Simulation summary

Formula, Space group, System, Functional, Remark, Maximum zone-center phonon frequency (no LO-TO splitting) [1/cm], expt.
TiSi2-type titanium digermanide, -, ε_biax = +1% in the (100) plane, PET-OMat-S (machine-learned potential), without LO-TO splitting, 279, -
Pb4SSe2Te, "P4/mmm, #123", "(001)-plane biaxial strain: +1%, cell clamped out of plane", DFT (r2SCAN), without LO-TO splitting, 180, -
Zn2MgSSe2, "P3m1, #156", -, PET-OMat-S (machine-learned potential), without LO-TO splitting, 286, -
PtIrMo, "I4mm, #107", -, PET-OMAD-S (machine-learned potential), without LO-TO splitting, 247, -
magnesium indium sulfide, "P-42m, #111", -, hybrid DFT (HSE06), without LO-TO splitting, 341, -
zinc blende indium(III) phosphide, "F-43m, #216", shear strain of +3.6% between the [110] and [001] directions, DFT (PBEsol), without LO-TO splitting, 299, "unstrained InP (zinc blende (B3), F-43m): highest zone-centre phonon = 306.9 cm⁻¹ (confocal micro-Raman)"
PtRhMo2, "P4/mmm, #123", -, PET-OMAD-S (machine-learned potential), without LO-TO splitting, 201, -
Mo2VHf2, "R-3m, #166", -, DFT (PBEsol), without LO-TO splitting, 218, -
dicobalt boride, "I4/mcm, #140", ε_biax = +0.8% in the (001) plane, DFT (r2SCAN), without LO-TO splitting, 517, -
VF2Cl2, "P2/c, #13", under an applied pressure of 6 GPa, r2SCAN+D3(BJ), without LO-TO splitting, 603, -
Mn3Cd5Se4Te4, "R3m, #160", -, MACE-MPA-0 (machine-learned potential), not the ground state; without LO-TO splitting, 212, -
TlLi3, "Fm-3m, #225", ε_biax = +1% in the (111) plane, HISS, without LO-TO splitting, 346, -
CsOsF6, R-3m, -, DFT (PBEsol), without LO-TO splitting, 664, -
Ga5N3As2, "R3m, #160", -, DFT (PBEsol), without LO-TO splitting, 624, -
HfLi2Na2O4, "C2/m, #12", -, MACE-MPA-0 (machine-learned potential), without LO-TO splitting, 600, -
Zn2PdCa2, "Immm, #71", -, DFT (r2SCAN), without LO-TO splitting, 230, -
Al7AuLa2, "P4mm, #99", -, PET-OMAD-S (machine-learned potential), without LO-TO splitting, 383, -
Co3Hf, "Pm-3m, #221", cell parameters taken from HfIr3, DFT (r2SCAN), without LO-TO splitting, 176, -
LuSbI6, C2, -, r2SCAN+D3(BJ), without LO-TO splitting, 161, -
SnPb, "R-3m, #166", "uniaxially strained by -3% along [1-100], zero transverse strain", PET-OMat-S (machine-learned potential), without LO-TO splitting, 163, -
In2B2N2SbAs, "Cm, #8", -, DFT (r2SCAN), without LO-TO splitting, 868, -
RhNb, "P2/m, #10", -, DFT (r2SCAN), without LO-TO splitting, 206, -
In3Al2P2Sb3, R3m, -1.5% uniaxial strain along [1-100], DFT (PBEsol), without LO-TO splitting, 400, -
Be2Hg2Se3Te, R3m, -, PBEsol+D3(BJ)+U, without LO-TO splitting, 560, -
SnCdAsSb, "R3m, #160", under uniaxial strain of +3% in the [0001] direction, DFT (PBEsol), without LO-TO splitting, 214, -
Au3Nb, "P4/mmm, #123", -, DFT (PBEsol), without LO-TO splitting, 205, -
VNbB8, "C2/m, #12", under an applied pressure of 12 GPa, DFT (PBEsol), without LO-TO splitting, 939, -
niobium phosphide, "Cmcm, #63", -, HSEsol, without LO-TO splitting, 443, "NbP (non-centrosymmetric body-centred tetragonal (NbAs type), I41md): highest zone-centre phonon = 389.2 cm⁻¹ (single crystal, 300 K, polarized micro-Raman)"
ZnCaAsF, "P4/nmm, #129", -, PET-OMAD-S (machine-learned potential), without LO-TO splitting, 302, -
bismuth trisulfide, "P2_1/m, #11", -, DFT (r2SCAN), without LO-TO splitting, 271, -
ordered AlP0.25As0.75, "P-4m2, #115", -, DFT (PBEsol), without LO-TO splitting, 426, -
ScAgSe2, R3m, -1.5% uniaxial strain along [0001], DFT (r2SCAN), without LO-TO splitting, 279, -